Within GGA-PBE, tetragonal HfTiSe$_{4}$ (P-4m2) (under 6 GPa pressure) is found to have a cell volume per atom of 21.3 A^3/atom.
Within DFT-LDA, tetragonal MgCoO$_{2}$ (P4/mmm) is found to have a net magnetization of 0.38 Bohr magnetons per atom.
Within MACE-MPA-0 (machine-learned potential), La2CoGeO6 (P4/mmm) is found to have a cell volume per atom of 12.1 A^3/atom.
Within GGA-PBE, orthorhombic Zr$_{2}$NbN$_{3}$ (Immm) ((001)-plane biaxial strain: +2.4%) is found to have a near-Fermi-level density of states (DOS, window half-width ≈ 0.2 eV) of 0.380 states/eV per atom, a ΔE vs. the undeformed cell of 18.99 meV per atom and a mean in-plane stress σ$_{∥}$ (positive = tensile) of 10.66 GPa.
Within GGA-PBEsol, monoclinic GeSi$_{3}$O$_{8}$ (P2/m) (ε_[100] = +2%, uniaxial) is found to have a maximum distance from Si to its first-shell neighbors of 1.829 Å and a mean transverse strain ε$_{trans}$ of -0.572 %.
4H-SiC (ε_[11-20] = +2%, uniaxial) was studied in MACE-MPA-0 (machine-learned potential), where its cell volume per atom equals 10.7 A^3/atom. Measurements on unstrained SiC (24-layer polytype, R3m) find a volume of 10.37 Å³/atom (diffraction).
monoclinic Ti$_{3}$PtSi$_{4}$ (Pm) (ε_[010] = +1%, uniaxial) was studied in GGA-PBE, where its cell volume per atom equals 15.0 A^3/atom.
trigonal Ga$_{4}$Se$_{3}$S (P3m1) ((0001)-plane biaxial strain: +2%) was studied in PBE+D3(BJ), where its electron effective mass m* equals 0.11 m_e.